DFT results

| crystal | space group | case | expt. | method | remark | result |
|---|---|---|---|---|---|---|
| lead(II) oxide (PbO) | - | sheet, under an in-plane biaxial strain of +1% | - | HSE | - | calculated E_g^dir 3.323 eV |
| Rb2TaNbO6 | Fm-3m | - | - | HSE | - | calculated energy band gap 2.97 eV |
| MgPb3V2O9 | Cm | - | - | r²SCAN | - | largest local spin magnetic moment μ_spin 0.000 Bohr magnetons |
| α-quartz silica | - | biaxial ε_∥ = -1.6%, (0001) plane | unstrained SiO2 (P42/mnm): optical gap = 8.75 eV (single crystal, 290 K, optical absorption threshold) | DFT-LDA | - | calculated E_g^dir 6.305 eV |
| YSc2Al2N5 | R3m | R3m order with 30% unlike pairs | - | PET-OMAD-S (machine-learned potential) | - | energy per atom referenced to the R3m-ordered phase with 20% unlike pairs -4.094 meV/atom |
| zincblende aluminum phosphide | F-43m | - | Vickers hardness = 9.4 GPa (zincblende) | GFN1-xTB (tight binding) | - | Hill-averaged shear modulus G_H 38.01 GPa; E_Hill 96.73 GPa; relative energy vs. the wurtzite polymorph -5.17 meV/atom; Poisson's ratio (Voigt–Reuss–Hill average) 0.272; Vickers hardness predicted by an empirical model 5.740 GPa; longitudinal wave velocity of the polycrystalline aggregate 7.370 km/s |
| GeSi3C3Sn | P3m1 | - | - | GGA-PBE | - | length of lattice vector a 3.379 Å; c-axis lattice parameter 11.58 Å; density 4.521 g/cm^3; mean nearest-neighbour (NN) spacing 2.001 Å; minimum first-shell distance around Sn 2.124 Å; maximum first-shell Sn–neighbour separation r_max 2.245 Å |
| wurtzite aluminum nitride | P63mc | biaxial ε_∥ = -4.5%, (11-20) plane | unstrained AlN (2H, P63mc): band gap = 6.2 eV (direct) | GGA-PBEsol | - | calculated E_g^dir 4.145 eV |
| IrPt | Pm-3m | - | - | PW91 | - | near-Fermi-level density of states (DOS, window half-width ≈ 0.2 eV) 1.536 states/eV per atom; ⟨v_F⟩ 3.586 10⁵ m/s |
| Cu2In3 | C2/m | - | - | r²SCAN+rVV10 | - | near-Fermi-level density of states (DOS, window half-width ≈ 0.2 eV) 0.338 states/eV per atom |
| wurtzite ZnTe | P63mc | - | volume = 27.59 Å³/atom (diffraction) | MACE-MPA-0 (machine-learned potential) | - | atomic volume 29.9 Å³ per atom |
| Mn7Co | Cmmm | - | - | MACE-MPA-0 (machine-learned potential) | - | formation energy from the elements -0.01 eV/atom |
| ScCo4Al8 | I4/mmm | biaxial ε_∥ = -1.6%, (110) plane | - | GGA-PBEsol | - | atomic volume 13.2 Å³ per atom |
| AgCu2Sn | F-43m | - | - | PET-OMAD-S (machine-learned potential) | - | elastic stiffness coefficient c11 93.89 GPa; elastic stiffness coefficient c12 115.9 GPa; elastic stiffness coefficient c44 25.15 GPa |
| Nb4CN3 | Cmm2 | - | - | DFT-LDA | - | near-Fermi-level density of states (DOS, window half-width ≈ 0.4 eV) 0.340 states/eV per atom |
| Pb3Ge7 | R3m | - | - | PET-OMAD-S (machine-learned potential) | - | Hill-averaged shear modulus G_H 19.93 GPa; E_Hill 52.41 GPa; elastic stiffness coefficient c11 76.33 GPa; elastic stiffness coefficient c12 34.67 GPa; elastic stiffness coefficient c13 29.06 GPa; elastic stiffness coefficient c33 86.05 GPa |
| WVS2Te2 | P3m1 | - | - | r²SCAN+rVV10 | - | net spin moment 0.15 μB per atom |
| Na2NiO2 | I4/mmm | - | - | r²SCAN0 | - | calculated energy band gap 5.28 eV |
| Sn4Se5S3 | P3m1 | - | - | PBE+D3(BJ) | - | hole conductivity effective mass (directional harmonic mean) 0.762 mₑ; energy per atom referenced to the Cm-ordered phase with 58% unlike pairs 3.277 meV/atom |
| K2VPbAs2 | Ibam | - | - | GGA-PBE | - | length of lattice vector a 7.622 Å; cell parameter along the b axis 15.23 Å; c-axis lattice parameter 6.276 Å |
| ScInAlN3 | P3m1 | - | - | DFT-LDA | - | hole conductivity effective mass (directional harmonic mean) 0.705 mₑ; Hill-averaged shear modulus G_H 134.8 GPa; E_Hill 337.5 GPa; elastic stiffness coefficient c11 428.2 GPa; elastic stiffness coefficient c12 142.6 GPa |
| epsilon-gallium telluride | - | - | - | DFT-LDA | - | elastic stiffness coefficient c33 28.75 GPa; elastic stiffness coefficient c44 10.48 GPa; Poisson's ratio (Voigt–Reuss–Hill average) 0.241 |
| Nb3W3Co6Cu | Cm | - | - | GGA-PBEsol | - | density 12.35 g/cm^3; mean nearest-neighbour (NN) spacing 2.472 Å; length of lattice vector a 8.214 Å; cell parameter along the b axis 4.776 Å; c-axis lattice parameter 8.970 Å; lattice angle β of the conventional cell 107.6 degrees |
| NbSTe | P-6m2 | - | - | r²SCAN+D3(BJ) | - | length of lattice vector a 3.463 Å; c-axis lattice parameter 13.14 Å; density 6.148 g/cm^3; mean nearest-neighbour (NN) spacing 2.639 Å; minimum first-shell distance around Nb 2.504 Å; maximum first-shell Nb–neighbour separation r_max 2.775 Å |
| InVSe4 | Pmn21 | biaxial ε_∥ = -0.8%, (001) plane | - | PBE+D3(BJ) | doubtful: the average over energy may be far from the value at the Fermi level itself, and can even change the other way | near-Fermi-level density of states (DOS, window half-width ≈ 0.4 eV) 0.550 states/eV per atom |
| Ru2RhNi | P3m1 | - | - | GGA-PBEsol | - | near-Fermi-level density of states (DOS, window half-width ≈ 0.2 eV) 1.274 states/eV per atom; ⟨v_F⟩ 3.210 10⁵ m/s |
| SnGeSi2O8 | P3m1 | - | - | r²SCAN | - | calculated E_g^dir 3.810 eV |
| Cr2Pt2SnSb | R3m | - | - | PET-OMat-S (machine-learned potential) | not the ground state | Hill-averaged shear modulus G_H 28.08 GPa; E_Hill 77.85 GPa; elastic stiffness coefficient c11 155.1 GPa; elastic stiffness coefficient c12 96.00 GPa; elastic stiffness coefficient c13 91.25 GPa; elastic stiffness coefficient c33 161.0 GPa |
| BaSc2TiO6 | Imm2 | - | - | GGA-PBEsol | - | bulk modulus 137 GPa |
| rocksalt lithium fluoride | - | -1% uniaxial strain parallel to [001] | unstrained LiF (Fm-3m): volume = 8.17 Å³/atom (diffraction) | PBEsol+D3 | - | atomic volume 7.8 Å³ per atom |
| rocksalt rubidium hydride | Fm-3m | biaxial ε_∥ = -1%, (001) plane | - | GGA-PBEsol | - | m_e* 0.45 mₑ |
| MgCuZn | Imma | +1% uniaxial strain along [100] | - | GGA-PBEsol | - | maximum first-shell Mg–neighbour separation r_max 3.097 Å; average transverse strain -0.202 % |